Q: What does DFT-r2SCAN give for Cd3BiNAs2 (P-6m2) (under 4.5 GPa pressure)?
A: The density of states within about 0.2 eV of the Fermi level is 0.156 states/eV per atom.

Task: estimate the DFT-PBE result for SnGe2SeTe2 (Imm2) (+3.6% biaxial strain in the (001) plane, other dimensions held).
Answer: mean in-plane stress, positive in tension 3.128 GPa

Q: What does DFT (LDA) give for GaBAs2 (R3m)?
A: The theoretical band gap is 0.28 eV.

Task: estimate the DFT-PBEsol result for Cu2Cd intermetallic (P6_3/mmc) (-1% axial strain in the [11-20] direction).
Answer: volume 14.1 Å³/atom

Q: What does revPBE give for indium gallium nitride (InGa5N6) (Cm) (remark: doubtful: it includes the strain energy of another functional's geometry)?
A: The formation energy is -0.20 eV/atom.

Q: What does DFT-PBE give for lead-tin yellow type I (Pb2SnO4) (P4_2/mbc) (under 2 GPa pressure)?
A: The lattice constant a is 8.789 Å, the lattice constant c is 6.428 Å, the density is 7.987 g/cm³, the mean distance to the nearest neighbour is 2.132 Å, the shortest distance from Pb to its first shell of neighbours is 2.229 Å and the longest distance from Pb to its first shell of neighbours is 2.338 Å.
Experimentally, Pb2SnO4 (tetragonal description, ambient phase, P42/mbc) at ambient pressure has a = 8.728, c = 6.297 Å (single crystal, single-crystal X-ray diffraction).

Task: estimate the DFT-r2SCAN result for In3GaP2As2 (Cm) (-0.5% uniaxial strain along [010]).
Answer: energy relative to the unstrained cell 0.197 meV/atom and uniaxial stress, positive in tension -0.471 GPa

Task: estimate the DFT (LDA) result for Ga4AlP2As3 (R3m) (-1% (0001) biaxial strain).
Answer: lattice constant a 3.875 Å, lattice constant c 48.13 Å, density 4.716 g/cm³, mean distance to the nearest neighbour 2.373 Å, shortest distance from Ga to its first shell of neighbours 2.342 Å and longest distance from Ga to its first shell of neighbours 2.426 Å

Q: What does PBE0 give for cubic STO (under biaxial strain of +2.4% in the (110) plane, other dimensions fixed)?
A: The theoretical smallest direct gap is 4.233 eV.
Experiment gives unstrained SrTiO3 (Pm-3m) a smallest direct gap of 3.74 eV (photoelectrolysis quantum efficiency).

Task: estimate the DFT-PBEsol result for WMo3S7Se (P3m1) (under biaxial strain of +2% in the (0001) plane, other dimensions fixed) (remark: doubtful: the gap is so narrow that the bands may be inverted).
Answer: hole mass (harmonic mean over directions) 0.820 m_e

Task: estimate the DFT-PBE result for lithium phosphide (Li3P) (Fm-3m).
Answer: bulk modulus 45 GPa
As measured, Li3P (hexagonal Na3As-type, P63/mmc) has a bulk modulus of 30 GPa (powder, 300 K, XRD pressure-volume data).

Task: estimate the DFT (LDA) result for AlInMnNi intermetallic (P4/mmm) (+3% (001) biaxial strain).
Answer: density of states within about 0.2 eV of the Fermi level 0.583 states/eV per atom, spin polarisation near the Fermi level -8.03 %, largest spin moment on one atom 2.308 μB, energy relative to the unstrained cell 11.72 meV/atom and mean in-plane stress, positive in tension 4.114 GPa

Task: estimate the MACE-MPA-0+D3(BJ) (machine-learned potential) result for Al2NP (R3m).
Answer: formation energy -0.81 eV/atom

Q: What does PBE+U give for SrCo7O9 (P4/mmm)?
A: The largest spin moment on one atom is 2.290 μB.

Q: What does PET-OMat-S (machine-learned potential) give for HfTiVN3 (P3m1) (+1.6% biaxial strain in the (10-10) plane)?
A: The energy relative to the unstrained cell is 6.901 meV/atom and the mean in-plane stress, positive in tension is 6.714 GPa.

Task: estimate the DFT-PBEsol result for barium cadmium oxide (BaCd3O4) (Pm-3m) (remark: doubtful: it includes the strain energy of another functional's geometry).
Answer: formation energy -1.22 eV/atom

Task: estimate the PET-OMAD-S (machine-learned potential) result for Ga6PAs4Sb (R3).
Answer: formation energy -0.28 eV/atom

Q: What does AM05+U give for Si3TiO8 (Cmmm)?
A: The volume is 9.7 Å³/atom.

Task: estimate the DFT-PBEsol result for ordered Cd0.5Hg0.5Te (P3m1) (under 2 GPa pressure) (remark: without LO-TO splitting).
Answer: highest zone-center phonon 156 cm-1

Q: What does DFT-PBE give for cubic perovskite PbMoO3?
A: The bulk modulus is 186 GPa.

Task: estimate the rSCAN result for a two-dimensional crystal of chromium trichloride (CrCl3).
Answer: electron affinity 5.02 eV

Q: What does Stillinger-Weber (force field) give for ordered Cd0.5Zn0.5Se (P3m1)?
A: The volume is 25.1 Å³/atom.

Q: What does DFT-PBEsol give for Ruddlesden-Popper strontium orthostannate (I4/mmm) (-1.2% (100) biaxial strain)?
A: The lattice constant c is 12.40 Å, the density is 5.834 g/cm³, the mean distance to the nearest neighbour is 2.122 Å, the shortest distance from Sr to its first shell of neighbours is 2.348 Å, the longest distance from Sr to its first shell of neighbours is 2.348 Å and the strain normal to the (100) plane is 0.683 %.
In the lab, unstrained Sr2SnO4 (K2MgF4 type, I4/mmm) shows a = 4.037, c = 12.53 Å.

Q: What does DFT-PBEsol give for Mo3Ru6Ni (P3m1) (+1% uniaxial strain along [1-100])?
A: The lattice constant c is 21.49 Å, the density is 11.49 g/cm³, the mean distance to the nearest neighbour is 2.614 Å, the shortest distance from Ru to its first shell of neighbours is 2.534 Å, the longest distance from Ru to its first shell of neighbours is 2.731 Å and the mean transverse strain is -0.326 %.